DFT results

* ordered Hf0.5Ti0.5N (P-3m1): DFT-PBE volume 11.1 Å³ per atom
* YLuAl2O6 (R32): DFT-PBE volume 10.3 Å³ per atom
* FeCoNi2B2 (Fmm2): DFT-PBEsol volume 8.5 Å³ per atom
* AgBiOCl2 (Cmcm): rev-vdW-DF2 volume 21.0 Å³ per atom
* rock-salt ZrN (Fm-3m): revPBE volume 12.3 Å³ per atom; vs expt.: volume = 11.99 Å³/atom (diffraction)
* antifluorite Li2S: DFT-PBEsol volume 15.1 Å³ per atom; vs expt.: volume = 15.62 Å³/atom (diffraction)
* SiC (P63/mmc): MACE-MPA-0 (machine-learned potential) volume 9.1 Å³ per atom; vs expt.: SiC (R3m): volume = 10.33 Å³/atom (diffraction)
* TiMoSi2 (Pmn21): PET-MAD-S 1.6 (machine-learned potential) (remark: doubtful: it relaxed to a cell whose proportions differ from the given one's by over 8%) volume 14.3 Å³ per atom
* WMoC (P21212): DFT-PBE volume 12.6 Å³ per atom
* PbMg2I3Br3 (Pm): PBE+D3(BJ) volume 32.7 Å³ per atom
* HfZrSn2O8 (P-1): SevenNet-l3i5 (machine-learned potential) volume 12.8 Å³ per atom
* ordered Sn0.5Ge0.5Se (Cmc21): DFT (LDA) volume 24.8 Å³ per atom
* Fe3NiB2 (Fmm2): DFT-PBEsol volume 8.7 Å³ per atom
* K2AlInTe4 (I-42m): DFT-r2SCAN volume 34.0 Å³ per atom
* K4Na2MnCl8 (I4/mmm): PET-OMat-S (machine-learned potential) volume 30.5 Å³ per atom
* zinc-blende CdSe (F-43m): PET-MAD-S 1.6 (machine-learned potential) volume 28.9 Å³ per atom; vs expt.: CdSe (P63mc): volume = 28.05 Å³/atom (diffraction)